PBEsol predicts that a neutral Cd vacancy (site 4 of 5) in Cd5HgS6 in P3m1 (36-atom cell, from the pure elements) has a formation energy of 3.87 eV.
LDA gives monoclinic niobium diarsenide (NbAs2) in C2/m, monoclinic a volume of 17.3 Å³ per atom. Experimentally, it has a volume of 18.01 Å³/atom (295 K, diffraction).
GLLB-SC gives GaAl5N6 in P31m a computed smallest direct gap of 5.621 eV.
PBEsol gives the (010) surface of GaAlB2N4 in Cm (7.1 Å film) an electron affinity of 3.23 eV.
Tersoff (force field) predicts that alpha-cristobalite silicon dioxide(100) in P41212, tetragonal (slab thickness = 10.1 Å) has a surface energy of 1.98 J/m². Experiment gives SiO2 (phase not stated) a mean surface energy of 0.2577 J/m² (powder, filler surface in air, sum of dispersion and polar components, gravimetric wetting measurement).
PBEsol gives NiPd3 in Pm-3m a bulk modulus of 205 GPa.
PBEsol gives a (001) film of PdSi (about 12 Å thick) a computed band gap of 0.00 eV.
r2SCAN+rVV10 gives a 2D sheet of rhombohedral SnSb2Te4 in R-3m, rhombohedral (1-layer-thick film) an electron affinity of 4.21 eV.
HSE06 gives KNaGa2Te4 in I422 a computed band gap of 1.05 eV.
PBE predicts that tetragonal KIn4 in I4/mmm, tetragonal has a lattice constant a of 4.949 Å and a lattice constant c of 12.95 Å.
LDA gives B2 ScAg(110) (slab thickness = 14.4 Å) (remark: doubtful: it includes the strain energy of another functional's geometry) a surface energy of 1.36 J/m².
PBE predicts that trigonal Pb2SnSeTe2(10-10) in P-3m1, trigonal (slab thickness = 7.8 Å) has an ionization potential of 4.73 eV.
r²SCAN predicts that tetragonal HfZrN2 in P4/mmm, tetragonal has a density of states within about 0.4 eV of the Fermi level of 0.310 states/eV per atom.
LDA gives trigonal HfMoCN in P3m1, trigonal a computed band gap of 0.00 eV.
PBEsol gives monoclinic HfTa2MoW2C6 in Pm, monoclinic a formation energy of -0.34 eV per atom.
PBE predicts that aluminum incorporated on the silicon sublattice (AlSi) in tetragonal titanium orthosilicate (TiSiO4) in I-4, tetragonal (substituted fraction x = 1/4) has a lattice constant a of 5.690 Å, a lattice constant c of 8.047 Å, a mean distance from the doped site to its 4 nearest neighbours of 1.767 Å and a change in volume per atom of 2.824 %.